Calculated properties

PBE+U gives the europium palladium silver antimonide Eu₃Pd₄Ag₂Sb₅ [Pmmn] an energy of formation of -0.67 eV/atom. r2SCAN meta-GGA gives hexagonal HgO a theoretical smallest direct gap of 1.526 eV. DFT (PBE) predicts that bcc Fe [Im-3m] has a volume of 11.5 Å³/atom. Experiment gives it a volume of 11.78 Å³/atom (diffraction). r2SCAN meta-GGA gives WMoAgAl₅ intermetallic [P4/mmm] (+3.6% (100) biaxial strain) a volume of 15.9 Å³/atom. PET-OMAD-S (machine-learned potential) predicts that the yttrium gallium phosphide Y₂GaP₃ [P6̄m2] has a volume of 20.6 Å³/atom. HSE06 hybrid DFT gives a freestanding sheet of zirconium sulfide ZrS₂ (uniaxially strained by +1.5% along a shortest lattice vector) a theoretical band gap of 1.87 eV. PET-OMAD-S (machine-learned potential) gives willemite-II Si₃N₄ (uniaxial ε_[111] = +2%, ε⊥ = 0) an energy relative to the unstrained cell of 6.111 meV/atom and a uniaxial stress, positive in tension of 10.09 GPa. DFT (PBE) gives GeSiO₄ [P6₃] (-3% (0001) biaxial strain) a strain normal to the (0001) plane of 0.959 %. DFT-LDA gives TaMo5N6 [C2/m] (+2% biaxial strain in the (001) plane) a volume of 10.0 Å³/atom. revPBE predicts that the magnesium zinc oxide MgZnO₂ [P3m1] (uniaxial [11̄00] strain of -0.5%) has a theoretical band gap of 1.82 eV. As measured, MgZnO2 (alloy, P63mc) has a band gap of 4.5 eV (film). SCAN predicts that Pb3VMnO8 [R3m] has a net moment of 0.15 μB/atom. DFT (PBEsol) predicts that the hafnium titanium nickel silicide HfTi₂NiSi₄ [Pm] (uniaxial [001] strain of -1%) has a longest distance from Si to its first shell of neighbours of 2.788 Å and a mean transverse strain of 0.365 %. DFT-LDA gives InGaPSb [Cm] (uniaxial [001] strain of -2.4%) a theoretical band gap of 0.00 eV. PBE+SOC predicts that Zn₂SSe [R3̄m] has a density of states within about 0.2 eV of the Fermi level of 0.191 states/eV per atom and a mean Fermi velocity of 4.001 10⁵ m/s. MACE-MPA-0 (machine-learned potential) gives SnC3Si [R3m] a volume of 11.8 Å³/atom. PET-MAD-S 1.6 (machine-learned potential) gives the tantalum molybdenum nitride Ta₅MoN₆ [P6̄m2] (+1.2% (0001) biaxial strain) an energy relative to the unstrained cell of 6.023 meV/atom and a mean in-plane stress, positive in tension of 7.407 GPa. MS2 predicts that TaMoCSi [R3m] has a density of states within about 0.2 eV of the Fermi level of 0.776 states/eV per atom and a mean Fermi velocity of 3.859 10⁵ m/s. DFT (PBEsol) gives elpasolite-type Cs₂AgInF₆ a density of 5.465 g/cm³, a mean distance to the nearest neighbour of 2.345 Å, a lattice constant a of 9.013 Å and a mean distance from the In site to its 6 nearest neighbours of 2.094 Å. AM05 gives fcc Pd a density of states within about 0.2 eV of the Fermi level of 2.117 states/eV per atom, a mean Fermi velocity of 2.959 10⁵ m/s, a shear modulus (Hill average) of 53.73 GPa, a Young's modulus (Hill average) of 148.0 GPa, an elastic constant C11 of 244.1 GPa and an elastic constant C12 of 180.8 GPa. In the lab, it shows a shear modulus of 46.1 GPa (fcc), a Young's modulus of 113 GPa (291 K), a C11 of 227.1 GPa (single crystal, 300 K) and a C12 of 176 GPa (cubic, single crystal). HSE06 hybrid DFT predicts that the yttrium scandium indium nitride YSc₄In₃N₈ [Pm] has a theoretical smallest direct gap of 2.289 eV. PET-MAD-S 1.6 (machine-learned potential) predicts that AuInSn2 [P-3m1] (remark: without LO-TO splitting) has a top optical phonon of 138 cm-1. rev-vdW-DF2 predicts that ZnGe₂SnTe₅ [P3m1] has an energy of formation of -0.13 eV/atom. B3LYP predicts that the tin silicide Sn₃Si₅ [P4̄3m] (at the lattice parameters of Si₅Ge₃) has a theoretical band gap of 1.52 eV. DFT (PBE) gives BaCl2 [P-62m] a volume of 30.0 Å³/atom. As measured, BaCl2 (Fm-3m) has a volume of 32.95 Å³/atom (diffraction).